Calculated properties

* TlGeAsO₆ (P-31c, no. 163): r2SCAN+rVV10 theoretical energy gap 1.37 eV
* CsNbSBr₄ (C2, no. 5): rev-vdW-DF2 formation energy per atom -1.20 eV/atom
* Na₂Er₂Hg₃ (I4/mmm, no. 139): r2SCAN+rVV10 formation energy per atom -0.40 eV/atom
* Th₃ZrO₈ (R-3m, no. 166), (10-14) facet: r2SCAN meta-GGA VBM depth below vacuum 5.92 eV
* CdAl₂F₈ (P4₂/n, no. 86): HSE06 hybrid DFT theoretical minimum direct band gap 7.56 eV
* KNbSe2 (Cm), (001) surface: r2SCAN+rVV10 (remark: may be polar) surface formation energy 0.64 J m-2
* ordered ZnSe₀.₅S₀.₅ (P-4m2, no. 115), P atom occupying a S lattice site: the study of a defect (r2SCAN, against HSE06's band edges, with one trapped carrier's self-interaction removed) formation energy of the defect with the Fermi level at mid-gap, under growth conditions that favour it 0.50 eV
* CaPbBi₂Mn₄Al₂O₁₆ (Pm, no. 6): r2SCAN+U+rVV10 density 6.32 g/cm^3, signed distance to the hull of all other phases (positive above) 34 meV atom⁻¹
* La₂Ru₂Al₂B (I4/mmm, no. 139): DFT (PBEsol) formation energy per atom -0.51 eV/atom
* Hf3Zr2TaC4N2 (Pmma): DFT (PBEsol) bulk elastic modulus 272 GPa
* LiCoP (P-62m), face: (0 0 1): r2SCAN+rVV10, with faces that a learned potential relaxed and DFT didn't energy of formation of a 5 nm nanocrystal based on surface slabs optimised with an ML potential instead of DFT -0.414 eV/atom
* Ba₂VReO₈ (I-4, no. 82): r2SCAN meta-GGA net magnetization 0.00 Bohr magnetons per atom
* MgNiO₂ (R-3m, no. 166): r2SCAN+U net magnetization 0.00 Bohr magnetons per atom
* barium stannate (BaSnO₃) (R-3, no. 148): r2SCAN meta-GGA cell volume per atom 16.2 A^3/atom; vs measured: BaSnO3 (Pm-3m): volume 13.87 Å³/atom (diffraction)
* zinc-blende ZnS (F-43m): r2SCAN+rVV10 cell volume per atom 19.3 A^3/atom; vs measured: volume 19.78 Å³/atom (diffraction)
* NaNbTeO₆ (R3, no. 146): r2SCAN meta-GGA net magnetization 0.00 Bohr magnetons per atom
* monoclinic gallium oxide, element: O: r2SCAN meta-GGA average screening-induced shift of the oxygen 1s level 1.89 eV
* Hf2ZrNbWC5 (R3m): r2SCAN meta-GGA formation energy per atom -0.77 eV/atom
* Dy₂CF₂ (P-3m1, no. 164): r2SCAN+rVV10 cell volume per atom 14.4 A^3/atom
* Bi2Ti2O7 (P41212): r2SCAN meta-GGA density 7.34 g/cm^3, signed distance to the hull of all other phases (positive above) 33 meV atom⁻¹, cohesive energy of the solid 5.47 eV/atom
* CsBiO(SO4) (P-1): evGW0 from r2SCAN minimum direct band gap (evGW0) 6.83 eV
* Ti₈GaGe₂As (Pmm2, no. 25), without spin polarization: r2SCAN meta-GGA formation energy per atom -0.60 eV/atom
* Fe₄Co₅ (I4/mmm, no. 139), (211) facet: r2SCAN meta-GGA work function Φ 4.39 eV
* IrPt₃Si₂ (I-42d, no. 122), (110) facet: r2SCAN meta-GGA surface formation energy 1.99 J m-2
* pyrochlore lutetium stannate: r2SCAN, with faces that a learned potential relaxed and DFT didn't energy of formation of a 5 nm nanocrystal based on surface slabs optimised with an ML potential instead of DFT -2.624 eV/atom
* La5Ge4 (Pnma): r2SCAN meta-GGA (remark: the magnetic order is undecided) maximum local moment m_max 0.13 μ_B, μ_0M_s 0.04 T, absolute spin polarisation at the Fermi level 16 %
* HgTi15O32 (P-1): r2SCANh net magnetization 0.00 Bohr magnetons per atom
* Cu₂Mg₂₂MnO₂₈ (C2/m, no. 12): r2SCAN+U cell volume per atom 9.7 A^3/atom
* MgZn(CN₂)₂ (I2₁2₁2₁, no. 24): HSE06 hybrid DFT theoretical minimum direct band gap 5.27 eV
* zinc metaphosphate (ZnP₂O₆) (C2/c, no. 15): HSE06 hybrid DFT cell volume per atom 12.1 A^3/atom; vs measured: ZnP2O6 (Cc): volume 13.17 Å³/atom (293 K, diffraction)
* Sc₂GeAs (R-3m, no. 166): r2SCAN meta-GGA cell volume per atom 20.7 A^3/atom
* Zn₄Be₁₂Se₁₅ (I-43m, no. 217), (110) facet: r2SCAN+rVV10 surface formation energy 0.64 J m-2